Computed values

1. niobium germanide (Nb3Ge2) (P4/mbm), neutral Ge antisite on the Nb site (GeNb) (6-fold site), 30-atom host supercell: GGA-PBEsol average DOS within approximately ±0.4 eV of the Fermi level 0.526 states/eV per atom
2. titanium platinum telluride (TiPtTe4) (P-3m1), Bi replacing Te (BiTe) (next to 3 Ti), on 1 of 16 sublattice sites: optB88-vdW (remark: doubtful) average DOS within approximately ±0.4 eV of the Fermi level 0.449 states/eV per atom
3. HfNi4Si2 (P42/mnm), neutral Ni-on-Si antisite, 28-atom cell, from the pure elements: AM05 (remark: doubtful: it includes the strain energy of another functional's geometry) formation enthalpy 2.28 eV
4. intermetallic Ta10Nb, slab model of the (001) surface, film thickness ~7 Å, {510}-oriented with respect to the parent cubic axes, W in place of the outermost Ta: HSE average DOS within approximately ±0.2 eV of the Fermi level 0.714 states/eV per atom
5. calcium platinum phosphide (Ca2PtP), slab model of the (010) surface, with a thickness of about 9 Å, orientation given in the ordered crystal's own axes: vdW-DF3-opt1 average DOS within approximately ±0.2 eV of the Fermi level 0.497 states/eV per atom
6. rutile GeO2 (P42/mnm), Ir replacing Ge (IrGe), on 1 of 8 sublattice sites: r2SCAN+D3(BJ) calculated widest band gap in the vicinity of the Fermi level 0.734 eV, calculated ε(lowest unoccupied) − ε(highest occupied) 0.367 eV [measured: undoped GeO2 (rutile, P42/mnm): band gap 4.6 eV (single crystal, spectroscopic ellipsometry)]
7. In3Ga2As4Sb (R3m): HISS calculated ε(lowest unoccupied) − ε(highest occupied) 0.000 eV
8. rubidium silver oxide (RbAgO2) (Cmcm): r²SCAN E_f -0.80 eV atom⁻¹
9. MgMnVP2O8F2 (P-1), neutral P vacancy, 30-atom cell: SOGGA net spin magnetisation per cell 6.999 Bohr magnetons, largest local magnetic moment (spin contribution) 3.250 Bohr magnetons
10. magnesium hafnium arsenide (MgHfAs2) (R3m): r²SCAN average volume per atom 20.9 Å^3/atom
11. Co7Pt3 (C2/m): MEAM (force field) bulk modulus K 218 GPa
12. intermetallic Ca2LaRh (Cmcm), Co replacing Rh (CoRh), on 1 of 6 sublattice sites: optB88-vdW average DOS within approximately ±0.4 eV of the Fermi level 0.784 states/eV per atom
13. hafnium zirconium nitride (HfZr2N) (Immm), neutral vacancy on the Hf sublattice (VHf), pure-element reservoirs, 36-atom supercell: r²SCAN formation enthalpy 3.94 eV
14. intermetallic HfPd5In4 (P4/mmm), (110) face, 7.0 Å thick film: r²SCAN workfunction 4.41 eV
15. intermetallic SrPtCuGa2 (Cmme), Ge replacing Ga (GeGa) (5-fold site), on 1 of 12 sublattice sites: GGA-PBEsol average DOS within approximately ±0.4 eV of the Fermi level 0.468 states/eV per atom
16. intermetallic Sc6NiPt3Cu6 (P-6): GGA-PBEsol average DOS within approximately ±0.4 eV of the Fermi level 0.698 states/eV per atom, energy of mixing ΔE_mix (reference states: Sc3Ni2Cu3 and Sc3Pt2Cu3, both in space group P-62m) 4.890 meV per atom
17. Ga4Al2N3P3 (R3), As replacing N (AsN), on 1 of 6 sublattice sites: HSE (remark: doubtful: it includes the strain energy of another functional's geometry) substitution energy -0.36 eV
18. cesium sodium tantalum sulfide (CsNa2TaS4) (I-42m), Pb replacing Na (PbNa), on 1 of 8 sublattice sites: RS-DDH calculated widest band gap in the vicinity of the Fermi level 2.093 eV, calculated ε(lowest unoccupied) − ε(highest occupied) 1.968 eV, net spin magnetisation per cell 1 Bohr magnetons, largest local magnetic moment (spin contribution) 0.315 Bohr magnetons
19. hafnium titanium oxide (HfTi2O) (Cmmm), (100) face, 4.6 Å thick film: PBEsol+DMFT largest long-lived d-shell local moment in the paramagnetic state 0.290 Bohr magnetons, largest instantaneous d-electron local moment 1.614 Bohr magnetons, QP mass enhancement 1.270
20. francium gallium phosphide (FrGaP) (Immm): r²SCAN average DOS within approximately ±0.4 eV of the Fermi level 0.195 states/eV per atom
21. Al4P3As (P3m1): MS-PBEl conduction-band effective mass 0.34 m0
22. V2AlC MAX phase (P63/mmc), Cl replacing C (Cl_{C}), on 1 of 8 sublattice sites: HISS average DOS within approximately ±0.4 eV of the Fermi level 0.364 states/eV per atom
23. zirconium sulfide (ZrS3), Cl replacing S (ClS) (3-fold site) in a sheet, x_Cl = 4.17%: r²SCAN separation of the outermost nuclei along the surface normal 5.952 Å, mean shortest interatomic distance from the doping site 2.616 Å, relative change in area per atom -0.692 %
24. intermetallic CoPt2Ni3 (Cm), (010) face, 6.6 Å thick film: r²SCAN E_surf 2.21 J m-2